Calculated properties

rhombohedral S by RPBE (remark: it relaxed far from the starting structure) -> average volume per atom 47.1 A^3/atom; vs experimental value: volume = 23.56 Å³/atom (183 K, diffraction)
zinc-blende HgSe [F-43m, no. 216] by MS2 -> average volume per atom 29.1 A^3/atom; vs experimental value: volume = 27.98 Å³/atom (diffraction)
pyrope (Al2Mg3Si3O12) by vdW-DF2 -> average volume per atom 9.9 A^3/atom; vs experimental value: volume = 9.40 Å³/atom (diffraction)
KBiSe2 [R-3m] by optB86b-vdW -> average volume per atom 30.1 A^3/atom; vs experimental value: volume = 30.22 Å³/atom (298 K, diffraction)